strontium lanthanum zinc silicide (SrLaZn2Si2) (space group #164) by optB88-vdW (remark: doubtful: the average over energy may be far from the value at the Fermi level itself, and can even change the other way) -> density of states within about 0.2 eV of the Fermi level 0.405 states/eV per atom
yttrium scandium indium nitride (Y2ScInN4) (space group #47) by DFT-r2SCAN -> lowest optical phonon at the zone centre (negative if imaginary) 54.56 cm⁻¹
scandium hafnium telluride (Sc2HfTe4) (space group #65), +1% isotropic strain within the (001) plane by SevenNet-0 (machine-learned potential) (remark: without LO-TO splitting) -> highest zone-center phonon 189 cm⁻¹
stannous fluoride (space group #12) by rVV10 (remark: without LO-TO splitting) -> highest zone-center phonon 365 cm⁻¹
chlorogermane (space group #36), under an applied pressure of 1.5 GPa by r2SCAN+D3(BJ) -> theoretical smallest direct gap 5.226 eV
Ru (space group Im-3m) by r2SCAN-L -> volume 14.2 Å³ per atom; vs expt.: Ru (P63/mmc): volume 13.57 Å³/atom (diffraction)
KCaI2Br (space group #1), under biaxial strain of +3% in the (001) plane, other dimensions fixed by evGW0@r2SCAN -> theoretical band gap 6.46 eV
aluminum gallium nitride (AlGa3N4) (space group #121) by r2SCAN+D3(BJ) -> lowest optical phonon at the zone centre (negative if imaginary) 209.8 cm⁻¹, mean electronic relative permittivity 5.084, long-wavelength refractive index (mean over directions) 2.255, birefringence (extraordinary less ordinary index) -0.002
lithium cadmium iodide (Li2CdI4) (space group #111), -1.2% isotropic strain within the (001) plane by DFT-PBEsol -> lowest optical phonon at the zone centre (negative if imaginary) 39.20 cm⁻¹, mean electronic relative permittivity 3.941, long-wavelength refractive index (mean over directions) 1.985, birefringence (extraordinary less ordinary index) -0.004
LaBiO2I2 (space group P4mm) by PET-OMAD-S (machine-learned potential) -> volume 25.6 Å³ per atom
strontium manganese tin oxide (Sr2MnSnO6) (space group #87) by DFT-HSE06 -> formation energy -2.25 eV per atom
lanthanum silver silicide (LaAgSi) (space group #119) by MACE-MPA-0 (machine-learned potential) -> formation energy -0.54 eV per atom
Ta-Ti-Co-Al compound TaTiCo4Al4 (space group #65) by rev-vdW-DF2 -> density of states within about 0.4 eV of the Fermi level 0.879 states/eV per atom, spin polarisation near the Fermi level -37.12 %, largest spin moment on one atom 1.351 μB
Cu2GaZn3 (space group P-4m2) by GAM -> volume 17.5 Å³ per atom
titanium vanadium carbide (TiVC) (space group #31) by r2SCAN+SOC -> density of states within about 0.2 eV of the Fermi level 0.497 states/eV per atom
Hf-Ti-Ru compound Hf2Ti2Ru (space group #166), at the lattice parameters of Ti2Nb2Ru by DFT-r2SCAN -> mean distance to the nearest neighbour 2.557 Å, mean distance from the Hf site to its 14 nearest neighbours 2.967 Å
ZnMg3S3Se (space group R3m) by DFT-r2SCAN (remark: without LO-TO splitting) -> highest zone-center phonon 397 cm⁻¹
Ti-Mo-Ru compound Ti2MoRu (space group #123) by DFT-r2SCAN -> volume 15.0 Å³ per atom
gold gallium sulfide (AuGaS2) (space group #121) by r2SCAN+D3(BJ) -> highest zone-centre vibration of the computed cell 392.2 cm⁻¹
CaBiS3 (space group C2/m) by DFT (LDA) -> electron effective mass 0.48 electron masses
scandium gallium aluminum nitride (ScGaAl2N4) (space group #6), under biaxial strain of -1.5% in the (100) plane, other dimensions fixed by mBJ -> theoretical band gap 4.42 eV
Au-In-Ag compound Au2In3Ag (space group #115) by DFT-PBEsol -> bulk modulus 83 GPa
molybdenum niobium tantalum carbide (MoNb2TaC4) (space group #25) by DFT-PBEsol (remark: without LO-TO splitting) -> highest zone-center phonon 682 cm⁻¹
strontium nickel germanide (SrNiGe2) (space group #166) by DFT-r2SCAN -> volume 20.2 Å³ per atom